DFT results

We ran r²SCAN+D4 on dry ice (carbon dioxide) and found that its volume is 13.9 Å³/atom. As measured, CO2 (Pa-3) has a volume of 14.82 Å³/atom (150 K, diffraction). When hexagonal LaYO$_{3}$ (lanthanum yttrium oxide) [P$\bar{6}$m2] is calculated with DFT-HSE06, the volume is 20.5 Å³/atom. We ran MACE-MPA-0 (machine-learned potential) on rhombohedral MnPt$_{2}$Zn [R$\bar{3}$m] and found that its volume is 14.8 Å³/atom. When MnH2 [I4/mmm] is calculated with MS-B86bl (remark: not the ground state), the volume is 6.5 Å³/atom. We ran DFT-r2SCAN on Cu3Ag3Sn2Bi2 [Pm] and found that its volume is 20.2 Å³/atom. When monoclinic Zr$_{4}$Au [C2/m] is calculated with PET-OMAD-S (machine-learned potential), the volume is 21.0 Å³/atom. When NaGdO2 [R-3m] is calculated with DFT-r2SCAN, the volume is 14.3 Å³/atom. When NaGdO2 (I41/amd) is measured, the volume is 14.28 Å³/atom (diffraction). When Ta8NbV5 [Pm] (-1% uniaxial strain along [100]) is calculated with MACE-MPA-0 (machine-learned potential), the volume is 16.5 Å³/atom. When trigonal Hg$_{2}$Zn$_{4}$S$_{3}$Se$_{3}$ [P3m1] is calculated with DFT-PBEsol, the volume is 22.8 Å³/atom. We ran SevenNet-0 (machine-learned potential) on orthorhombic TiCu$_{2}$ [Cmcm] (+0.75% [001] uniaxial strain) and found that its volume is 13.4 Å³/atom. When monoclinic Li$_{3}$GaH$_{6}$ [C2/m] is calculated with DFT-r2SCAN (remark: doubtful), the volume is 8.4 Å³/atom. When monoclinic HfTaNb$_{2}$O$_{8}$ [C2/m] is calculated with DFT-r2SCAN, the volume is 12.0 Å³/atom.